Pb2CrF7 (P21/c): theory against experiment

Volume
- lab: 14.65 Å³/atom (293 K, diffraction)
- calculated, r2SCAN+U: 14.3 Å³/atom